Simulation summary

Ti5Pt3 (P-4m2) | GGA-PBEsol | lowest optical phonon at the zone centre (negative if imaginary) 99.11 cm⁻¹
InGa₅BSb₇ (R3m) | PET-OMAD-S (machine-learned potential) | formation energy 0.04 eV per atom
MgZr4Ag (P4/mmm) | EAM (force field) | lowest optical phonon at the zone centre (negative if imaginary) 63.66 cm⁻¹
hexagonal Mg₃BN₃, +1.5% [1-100] uniaxial strain | GGA-PBEsol (remark: without LO-TO splitting) | highest zone-center phonon frequency 1808 cm⁻¹
SnSi₂ (I-4m2), at p = 6 GPa | r²SCAN | lattice constant a 4.010 Å | lattice constant c 17.12 Å | density 4.219 g/cm³ | mean distance to the nearest neighbour 2.434 Å | shortest distance from Si to its first shell of neighbours 2.358 Å | longest distance from Si to its first shell of neighbours 2.521 Å
TiIrRhGa (I-4m2) | DFT-LDA | density of states within about 0.2 eV of the Fermi level 0.272 states/eV per atom | mean Fermi velocity 6.552 10⁵ m/s
MnAl (Pm-3m) | DFT-LDA | volume 12.0 Å³ per atom
WO3 (Pbcn), +0.5% uniaxial strain along [100] | HSE | calculated smallest direct gap 2.794 eV | energy relative to the unstrained cell -0.052 meV/atom | uniaxial stress, positive in tension 0.156 GPa [observed: unstrained WO3 (P21/c): smallest direct gap 3.5 eV (direct optical gap, photoelectrochemical)]
Cu3Au-type CrPt₃ | PET-OMat-S (machine-learned potential) | volume 14.9 Å³ per atom [observed: volume 14.52 Å³/atom (diffraction)]
TiTaO₄ (I4₁md) | OFR2 | calculated band gap 0.00 eV
Tl₂PbCl₆ (P-3m1) | optB86b-vdW (remark: doubtful: it relaxed to a cell whose proportions differ from the given one's by over 8%) | volume 27.8 Å³ per atom
GeHf2C3 (P3m1) | MACE-MPA-0 (machine-learned potential) (remark: without LO-TO splitting) | highest zone-center phonon frequency 594 cm⁻¹
Nb₄C₃N (Fmm2) | r²SCAN | density 7.687 g/cm³ | mean distance to the nearest neighbour 2.249 Å | lattice constant a 5.723 Å | lattice constant b 6.066 Å | lattice constant c 10.49 Å | mean distance from N to its 6 nearest neighbours 2.265 Å
AsAt3 (R-3) | PET-MAD-S 1.6+D3(BJ) (machine-learned potential) | lowest optical phonon at the zone centre (negative if imaginary) 26.99 cm⁻¹
AlBNP (Pmm2), -3% biaxial strain in the (010) plane, other dimensions held | r²SCAN (remark: without LO-TO splitting) | highest zone-center phonon frequency 851 cm⁻¹
InGa₃PSb₂As (Pmm2) | DFT-LDA | formation energy -0.16 eV per atom
CrSnO₂ (P6₃/mmc) | LDA (VWN) | largest spin moment on one atom 2.626 μB
Sr₃ZnO₄ (I-42m) | SevenNet-0 (machine-learned potential) | volume 17.6 Å³ per atom
PbZn₃Se₂STe (Cm), with the lattice vectors of CdZn₃Se₂STe | r²SCAN (remark: without LO-TO splitting) | highest zone-center phonon frequency 284 cm⁻¹
In₃AlP₄ (I-42m), under biaxial strain of -2.4% in the (100) plane, other dimensions fixed | HSE | calculated band gap 2.25 eV [observed: In3AlP4 (alloy, P63mc): band gap 2.05 eV (nanostructure, 300 K, cathodoluminescence)]
ScMg₃AlO₆ (R3m) | rigid-ion Morse (force field) | lowest optical phonon at the zone centre (negative if imaginary) 70.35 cm⁻¹
RbAlF₄ (P4/mmm) | PET-MAD-S 1.6 (machine-learned potential) (remark: without LO-TO splitting) | highest zone-center phonon frequency 678 cm⁻¹
CuTiF6 (Fm-3m) | PBEsol+SOC | net magnetic moment 0.12 μB per atom
Cs₂LiIrCl₆ (P-3m1) | GGA-PBEsol (remark: without LO-TO splitting) | highest zone-center phonon frequency 328 cm⁻¹
TiSi₂C₃ (P6₃mc), +3% [0001] uniaxial strain | GGA-PBEsol (remark: without LO-TO splitting) | highest zone-center phonon frequency 813 cm⁻¹
Na₂Se₅ (C2/m), with the lattice vectors of Na₂Te₅ | GGA-PBEsol (remark: without LO-TO splitting) | highest zone-center phonon frequency 243 cm⁻¹
Hg₆ZnS₂Se₅ (R3m), applied [0001]–[1-100] shear of +2.25% | GGA-PBEsol | lowest optical phonon at the zone centre (negative if imaginary) 14.14 cm⁻¹
Pd2InHf (P4/mmm) | r²SCAN | formation energy -0.68 eV per atom
Al₅AsSb₄ (R3m), applied [0001]–[11-20] shear of +0.75% | r²SCAN (remark: without LO-TO splitting) | highest zone-center phonon frequency 359 cm⁻¹
ScPd₅S (P4/mmm) | GGA-PBEsol | formation energy -0.64 eV per atom
CdZn5O6 (C222) | BEEF-vdW (remark: doubtful: it includes the strain energy of another functional's geometry) | formation energy -1.38 eV per atom
K₂NaInI₄ (P2/m) | GGA-PBEsol | transverse speed of sound in a polycrystal 1.320 km/s | elastic Debye temperature 128.5 K